First-principles data

Calculations on SrCa2Cr2O7 (Cmcm) with PBE+U yield a volume of 12.0 Å^3/atom. Calculations on Pb3SO6 (P2_1/m) with LDA yield a volume of 15.3 Å^3/atom. Experimentally, it has a volume of 16.23 Å³/atom (diffraction).